Computed values

With PBEsol, we obtain for Mg2AlGa3O8 (R-3m) (+3% shear strain between [11-20] and [1-100]) a calculated energy gap of 3.48 eV.
Calculations on Nb$_7$Ta$_2$ (C2/m) (-2% biaxial strain in the (100) plane) with vdW-DF3-opt2 yield a calculated energy gap of 0.00 eV.
With PBEsol, we obtain for LaLi$_2$KAs$_2$ (C2/m) a calculated energy gap of 1.01 eV.
With HSE06, we obtain for MoZrCN (P$\bar{6}$) a calculated energy gap of 0.00 eV.
With CAM-B3LYP, we obtain for Na$_4$H$_2$O$_2$BrCl (Pm) (-3% uniaxial strain along [010], other dimensions held) a calculated energy gap of 7.65 eV.
Calculations on PbLi$_2$GeS$_3$Se (Cm) with DD-r2SCANH yield a calculated energy gap of 3.17 eV.
With PBE0, we obtain for VLu$_2$AsO$_8$ (I$\bar{4}$m2) a calculated energy gap of 5.83 eV.
With GLLB-SC, we obtain for BiSbO$_3$ (Pna2$_1$) (-1.5% uniaxial strain along [100]) a calculated energy gap of 4.26 eV.
Calculations on tetragonal TiPbO$_3$ (P4mm) with LDA yield a calculated energy gap of 1.77 eV.
With HSE06, we obtain for CuNiIr (I4mm) (at 7.5 GPa) a calculated energy gap of 0.00 eV.
Calculations on InSc$_2$YN$_4$ (Pmmm) with sX-LDA yield a calculated energy gap of 1.46 eV.
Calculations on YAcRb$_2$TeS$_3$ (Pm) with HSE06 yield a calculated energy gap of 2.80 eV.
With rSCAN, we obtain for SnGe$_2$STe$_2$ (P3m1) (at 4 GPa) a calculated energy gap of 0.39 eV.
With LDA, we obtain for GaY$_4$N$_5$ (Immm) a calculated energy gap of 0.54 eV.
Calculations on PbSrNa$_2$Cl$_6$ (R3) with HSE06 yield a calculated energy gap of 5.38 eV.
Measurements on Cd0.25Zn0.75S (alloy, P63mc) find a band gap of 3.2 eV (film, optical absorption). With AK13, we obtain for Zn$_3$CdS$_4$ (P$\bar{4}$m2) a calculated energy gap of 3.32 eV.
With PBEsol, we obtain for HfIn5Pt4 (C2/m) a calculated energy gap of 0.00 eV.
Calculations on ZnRh$_2$Si$_2$ (P4/mbm) with HISS (remark: doubtful: it relaxed to a cell whose proportions differ from the given one's by over 8%) yield a calculated energy gap of 0.00 eV.
Calculations on In$_2$GaAsBi$_2$ (I$\bar{4}$m2) (on the lattice of In2GaAsSb2) with HSE06 yield a calculated energy gap of 0.00 eV.
Calculations on LaK$_3$Br$_6$ (C2/m) with HSE06 yield a calculated energy gap of 5.53 eV.
Calculations on CoTeI (Pmmn) (at 3 GPa) with rVV10 yield a calculated energy gap of 0.00 eV.
With M06-HF, we obtain for Cd$_2$Pb$_4$S$_3$Se$_3$ (C2/m) (+2.25% uniaxial strain along [010], other dimensions held) a calculated energy gap of 5.64 eV.
With GW (G0W0@PBEsol), we obtain for Nb$_2$Ba$_2$O$_7$ (C2/m) (+3% uniaxial strain along [010], other dimensions held) a calculated energy gap of 5.72 eV.
Calculations on TePI (P3m1) (on the lattice of TeAsI) with DD-RSH-CAM yield a calculated energy gap of 1.09 eV.